Computed values

Calculations on tetragonal Y3Co2Ga (P4/mmm, No. 123) (ε_biax = -1.5% in the (001) plane) with HSE06 (remark: without LO-TO splitting) yield a highest zone-center phonon frequency of 187 cm⁻¹.
With SCAN+rVV10, we obtain for monoclinic Ca3Tl3Se2SCl3 (Cm, No. 8) a volume of 29 Å³ per atom.
Calculations on Mg2SeTe (R-3m) with r²SCAN yield a hole mass (harmonic mean over directions) of 0.348 m_e.
Calculations on monoclinic PbMg2HgTe4 (P2/m, No. 10) with PBEsol yield a volume of 28 Å³ per atom.
Calculations on monoclinic AsNO (Cc, No. 9) (constrained to the PNO lattice) with DSH yield a calculated band gap of 5.7 eV.
Calculations on trigonal RbSrTlCl6 (P312, No. 149) with PBEsol yield an elastic constant C33 of 10.44 GPa, an elastic constant C44 of 5.60 GPa, a Poisson's ratio (Hill average) of 0.337, a longitudinal speed of sound in a polycrystal of 2.392 km/s, a transverse speed of sound in a polycrystal of 1.185 km/s and an elastic Debye temperature of 121.6 K.
Calculations on orthorhombic TiNbRu3Al (Amm2, No. 38) with r²SCAN yield a density of states within about 0.2 eV of the Fermi level of 0.171 states/eV per atom.
Calculations on GeIn2Te4 (R-3m) with LDA yield a lowest optical phonon at the zone centre (negative if imaginary) of -36.39 cm⁻¹.
With r²SCAN, we obtain for tetragonal HfMoCu (P4/nmm, No. 129) a volume of 16 Å³ per atom.
With MACE-MPA-0 (machine-learned potential), we obtain for cubic Sr6AlFeO2 (Fm-3m, No. 225) (uniaxial [111] strain of -1%) (remark: without LO-TO splitting) a highest zone-center phonon frequency of 257 cm⁻¹.
With MACE-MPA-0 (machine-learned potential), we obtain for In3AlPAs3 (R3m) (-1.5% uniaxial strain along [1-100]) an energy relative to the unstrained cell of 1.275 meV/atom and a uniaxial stress, positive in tension of -0.991 GPa.
Calculations on tetragonal ordered BeS0.5Se0.5 (P-4m2, No. 115) (under 4 GPa) with EV93 yield a calculated band gap of 3.0 eV.
Calculations on orthorhombic AuCu3In2 (Amm2, No. 38) with PBEsol yield a volume of 16 Å³ per atom.
Calculations on cubic TaRuAs (F-43m, No. 216) (constrained to the VRuAs lattice) with HSE12s yield a calculated band gap of 1.2 eV.
With PBEsol, we obtain for hawleyite (CdS) a volume of 25 Å³ per atom. Experiment gives it a volume of 24.81 Å³/atom (diffraction).
Calculations on trigonal Mg3LaAl8 (P3m1, No. 156) with PBEsol yield a bulk modulus of 65 GPa.
Calculations on orthorhombic InSe (Pnnm, No. 58) with r²SCAN yield a volume of 28 Å³ per atom.
Calculations on tetragonal KAlTe2 (I4/mcm, No. 140) with WC yield a calculated band gap of 1.7 eV.
With r²SCAN, we obtain for cubic NaAg3ZrSe4 (P-43m, No. 215) (ε_biax = -2% in the (111) plane) a lattice constant a of 6.286 Å, a density of 5.047 g/cm³, a mean distance to the nearest neighbour of 2.630 Å, a shortest distance from Se to its first shell of neighbours of 2.556 Å, a longest distance from Se to its first shell of neighbours of 2.894 Å and a strain normal to the (111) plane of 2.564 %.
With r²SCAN, we obtain for rhombohedral K4CdAs2 (R-3m, No. 166) (under 2 GPa) a lattice constant a of 5.581 Å, a lattice constant c of 27.10 Å, a density of 2.854 g/cm³, a mean distance to the nearest neighbour of 2.921 Å, a shortest distance from Cd to its first shell of neighbours of 2.457 Å and a longest distance from Cd to its first shell of neighbours of 2.457 Å. Experiment gives K4CdAs2 (R-3m) at ambient pressure a = 5.797, c = 27.724 Å (diffraction).
With r²SCAN, we obtain for orthorhombic BaCdAu2Zn (F222, No. 22) a density of states within about 0.4 eV of the Fermi level of 0.429 states/eV per atom and a highest zone-centre vibration of the computed cell of 139.2 cm⁻¹.
Calculations on BaSrCu2 (P4/mmm) (on the lattice of BaSrZn2) with PBEsol+D3(BJ) yield a density of states within about 0.2 eV of the Fermi level of 0.902 states/eV per atom and a mean Fermi velocity of 4.102 10⁵ m/s.
With r²SCAN, we obtain for Cd4Mg2STe5 (P3m1) a volume of 33 Å³ per atom.
With MS1, we obtain for half-Heusler TiNiSb a formation energy of -0.6 eV per atom.